DFT results

Crystal  Symmetry  Case  Theory  Remark  Result  lab value
stannite Cu2ZnGeS4  I-42m  +1% uniaxial strain along [001]  PBEsol  -  hole mass (harmonic mean over directions) 0.245 m_e; median energy of the optical transitions 4.031 eV; energy relative to the unstrained cell 0.323 meV/atom; uniaxial stress, positive in tension 0.610 GPa  -
ordered NbAs0.5P0.5  Cm, monoclinic  -1.5% uniaxial strain along [001]  PBEsol  -  volume 16 Å³ per atom  -
NaSr2Fe2N3  C2/c, monoclinic  -1.5% uniaxial strain along [100]  PBEsol  -  net moment 0.0 μB per atom  -
Ca4H6BrCl  C2/m  -3% uniaxial strain along [010]  SCAN  -  computed band gap 2.1 eV  -
IrTl2SbO8  Cmmm, orthorhombic  -  AM05  -  density of states within about 0.4 eV of the Fermi level 0.283 states/eV per atom; spin polarisation near the Fermi level 24.65 %; largest spin moment on one atom 0.483 μB  -
rock-salt InP  -  -  GFN1-xTB (tight binding)  -  volume 20 Å³ per atom  InP (F-43m): volume 25.27 Å³/atom (diffraction)
SrRuO3  I4/mcm  at 4.5 GPa  SevenNet-l3i5 (machine-learned potential)  -  volume 12 Å³ per atom  SrRuO3 (Pnma) at ambient pressure: volume 12.08 Å³/atom (diffraction)
CaLaPd2As2  P-3m1, trigonal  -1.5% biaxial strain in the (0001) plane  PBEsol  -  density of states within about 0.2 eV of the Fermi level 0.253 states/eV per atom; energy relative to the unstrained cell 7.776 meV/atom; mean in-plane stress, positive in tension -4.014 GPa  -
AgAlTe2  I-42d, tetragonal  at 1.5 GPa  r²SCAN  -  volume 30 Å³ per atom  AgAlTe2 (I-42d) at ambient pressure: volume 29.31 Å³/atom (diffraction)
Sc4BiS3  I4/mmm, tetragonal  +1% uniaxial strain along [110]  PET-OMAD-S (machine-learned potential)  -  volume 20 Å³ per atom  -
Ta3Co5  Cmmm  -  r²SCAN  -  longest distance from Co to its first shell of neighbours 2.755 Å  -
Pb2HfSnO6  P4/mmm, tetragonal  -  rSCAN  doubtful: it includes the strain energy of another functional's geometry  energy of formation -2.3 eV per atom  -
ordered Sr0.5Ca0.5Sn2  P2/m, monoclinic  -  HSE06  doubtful  density of states within about 0.2 eV of the Fermi level 0.099 states/eV per atom  -
ScAu6Zn  P4/mmm  on the lattice of TiAu6Zn  r²SCAN  doubtful: it relaxed to a cell whose proportions differ from the given one's by over 8%  density of states within about 0.2 eV of the Fermi level 0.395 states/eV per atom  -
MnTeS2  R-3m, rhombohedral  -2% biaxial strain in the (0001) plane  HSE06  -  density of states within about 0.2 eV of the Fermi level 0.438 states/eV per atom; spin polarisation near the Fermi level 30.93 %; largest spin moment on one atom 3.679 μB  -
Ba2TlPCl2  P-6m2, hexagonal  -1.5% uniaxial strain along [1-100]  GW (G₀W₀@LDA)  -  computed band gap 1.4 eV  -
Ti2Rh8Zn3InGa2  I4/mmm, tetragonal  -  LDA  doubtful: it includes the strain energy of another functional's geometry  energy of formation -0.7 eV per atom  -
LaRu2Zn2C  P4/mmm, tetragonal  -  r²SCAN  -  elastic constant C33 230.5 GPa; elastic constant C44 74.31 GPa; Poisson's ratio (Hill average) 0.257; longitudinal speed of sound in a polycrystal 5.726 km/s; transverse speed of sound in a polycrystal 3.276 km/s; elastic Debye temperature 431.9 K  -
Nb4Ir4Ga2BiSb  I-4, tetragonal  +2.25% shear strain between [110] and [001]  HSE06  -  mean distance to the nearest neighbour 2.583 Å; shortest distance from Nb to its first shell of neighbours 2.534 Å; longest distance from Nb to its first shell of neighbours 3.129 Å  -
AgRu7  Fm-3m, cubic  on the lattice of AgAl7  optB86b-vdW  -  density of states within about 0.2 eV of the Fermi level 1.668 states/eV per atom  -
Sr4Ir4Ga2PbGe  I4mm, tetragonal  -  HSE06  doubtful: it includes the strain energy of another functional's geometry  energy of formation -0.5 eV per atom  -
MAX-phase Ti2AlN  -  -  AM05+SOC  -  computed band gap 0.0 eV  band gap 0 eV (MAX phase, a metal, no gap)
CdPtSn  F-43m, cubic  on the lattice of MgPtSn  r2SCAN+rVV10  -  density of states within about 0.2 eV of the Fermi level 0.361 states/eV per atom; mean Fermi velocity 11.66 10⁵ m/s  -
B5N4P  Imm2, orthorhombic  -  HSE06  -  computed band gap 1.4 eV  -
GaGeTe3  P-31m, trigonal  -  r²SCAN  doubtful: it includes the strain energy of another functional's geometry  energy of formation -0.2 eV per atom  -
ZrPt6Cu  P4/mmm, tetragonal  at 8 GPa  r²SCAN  -  change in volume -3.030 %  -
Sn2Ge3SSe4  R3m  +1.2% biaxial strain in the (10-10) plane  HSE06  -  computed smallest direct gap 0.534 eV; energy relative to the unstrained cell 1.235 meV/atom; mean in-plane stress, positive in tension 0.690 GPa  -
Cr8Co  I4/mmm, tetragonal  +1.2% uniaxial strain along [100]  r²SCAN  doubtful  energy relative to the unstrained cell 1.645 meV/atom; uniaxial stress, positive in tension 3.804 GPa  -
ordered Rb2Zn0.5Cd0.5Ge0.5Sn0.5  Cm, monoclinic  on the lattice of Rb4ZnCdPbSn  r2SCANh  -  computed band gap 0.8 eV  -
CoNi5In2  I4/mmm  -  WC  -  density of states within about 0.2 eV of the Fermi level 1.086 states/eV per atom; spin polarisation near the Fermi level -68.29 %; largest spin moment on one atom 1.382 μB  -
RhBO3  R-3c, rhombohedral  -  r²SCAN  -  computed band gap 1.6 eV  -
CaRh2O6  P-31m, trigonal  -  TM  doubtful: the average over energy may be far from the value at the Fermi level itself, and can even change the other way  density of states within about 0.2 eV of the Fermi level 0.524 states/eV per atom  -